CsAgSnCl₆ in P312, #149
functional: DFT-HSE06
computed lowest direct band-gap energy E_dir: 3.332 eV

BiSb3Se4Te2 in Cm
functional: r2SCAN+rVV10
unit-cell parameter a: 19.98 Å
b: 4.139 Å
cell length c: 7.182 Å
crystal density: 6.450 g cm⁻³
average nearest-neighbour interatomic distance: 2.889 Å
conventional unit cell angle β: 96.87 °

beta-LiAl in Fd-3m, +1.5% biaxial strain in the (110) plane
functional: PET-MAD-S 1.6 (machine-learned potential)
strain energy: 2.452 meV per atom
mean in-plane stress σ∥ (positive = tensile): 1.649 GPa

SrRhGe3 in I4mm, at 10 GPa
functional: DFT-r2SCAN
lowest zone-center optical phonon frequency (negative if imaginary): 113.2 cm^-1

Nb₂Ru₄Mo₃ in P3̄m1, #164
functional: DFT-r2SCAN
computed energy gap: 0.0 eV

VTl₂F₄ in I4/mmm, #139, (001) biaxial strain, ε = +0.8%
functional: HISS
volume: 18 Å3/atom

ordered SrBr₀.₂₅Cl₀.₇₅I in P1, #1
functional: rVV10
ΔHf: -2.3 eV/atom

ordered Zn₀.₂Cd₀.₈S₀.₂Se₀.₈ in Imm2, #44
functional: WC
hole effective mass (harmonic mean over directions): 0.190 m0

Ba₂MgBi₂ in Cmc2₁, #36
functional: PET-MAD-S 1.6 (machine-learned potential)
remark: without LO-TO splitting
highest phonon wavenumber at q = 0 (without LO–TO splitting): 207 cm^-1

Cs₄TlI₅ in I4, #79
functional: DFT-HSE06
computed energy gap: 4.4 eV

pyrite-type silicon diphosphide in Pa3̄, #205
functional: HSE12s
volume: 15 Å3/atom
measured: volume = 15.36 Å³/atom (diffraction)

Zr₆AlN in R3̄, #148
functional: DFT-PBEsol
remark: without LO-TO splitting
highest phonon wavenumber at q = 0 (without LO–TO splitting): 541 cm^-1

NaLuPoTe in R3̄m, #166, (2,2) superlattice
functional: DFT-r2SCAN
CBM effective mass: 0.45 m0

ordered Ba₀.₅Sr₀.₂₅Ca₀.₂₅Te in Cmmm, #65
functional: r2SCAN+D3(BJ)
hole effective mass (harmonic mean over directions): 0.385 m0
ΔE_mix vs. Cmmm Ba₃CaTe₄ and Cmmm Sr₃CaTe₄: 29.14 meV per atom

ordered Mg₀.₅Zn₀.₅S₀.₂₅Te₀.₇₅ in Cm, #8
functional: DFT-r2SCAN
hole effective mass (harmonic mean over directions): 0.365 m0

W2MoSi in P42/mmc
functional: DFT-PBEsol
remark: without LO-TO splitting
highest phonon wavenumber at q = 0 (without LO–TO splitting): 339 cm^-1